DFT results

## Al3GaN4 (space group P3m1), at 4.5 GPa
HSE06@PBE results
theoretical band-gap energy: 4.65 eV
experiment: Al3GaN4 (alloy, P63mc): band gap = 5.2 eV (film, doped, 295 K, photoluminescence)

## Ti8CN3 (space group #21), +1.2% biaxial strain in the (001) plane
LDA results
atomic volume: 12.5 Å³/atom

## Al6NP3Sb2 (space group #156), at 3 GPa
r2SCAN results
atomic volume: 20.7 Å³/atom

## Li2F (space group #164)
PBEsol results
bulk modulus B: 34 GPa

## HgCdCl4 (space group #115)
PET-OMat-S+D3(BJ) (machine-learned potential) results
lowest q = 0 optical phonon frequency ν_opt (minus sign if imaginary): 24.61 1/cm

## Al2Mg (space group #227), +0.75% biaxial strain in the (001) plane
PBE results
remark: without LO-TO splitting
ω_max(Γ): 431 1/cm

## ZrHfO4 (space group #59), -3% biaxial strain in the (001) plane
PBEsol results
strain energy: 39.24 meV atom⁻¹
average in-plane stress (tensile positive): -19.50 GPa

## ZnHgCdS3 (space group #44)
HSE06 results
theoretical band-gap energy: 1.82 eV

## Cr2LiIO6 (space group #162)
PBE+U results
atomic volume: 10.9 Å³/atom

## MnTl4O4 (space group #2)
PBE+U results
maximum spin magnetic moment on a single atom: 4.490 μB

## Co6Ir (space group #63)
PET-OMat-S (machine-learned potential) results
atomic volume: 12.3 Å³/atom

## HgCdTe2 (space group #156), -2% biaxial strain in the (0001) plane
LDA results
strain energy: 6.813 meV atom⁻¹
average in-plane stress (tensile positive): -1.646 GPa

## Al2Ga3InN6 (space group #156)
BLYP results
me*: 0.22 mₑ

## calcite-type NiCO3, spins ferromagnetic
r2SCAN results
maximum spin magnetic moment on a single atom: 1.712 μB
experiment: NiCO3 (R-3c): ordered moment = 1.9 μB (for Ni, at 4.5 K, by neutron diffraction, on a powder)

## MoW3Se6Te2 (space group #156), -0.75% biaxial strain in the (0001) plane
GLLB-SC results
hole eff. mass (directional harmonic avg.): 1.100 mₑ

## ZrSiO4 (space group #164)
SevenNet-0 (machine-learned potential) results
ΔEf: -2.82 eV atom⁻¹
experiment: ZrSiO4 (zircon, I41/amd): formation enthalpy = -2033.4 kJ/mol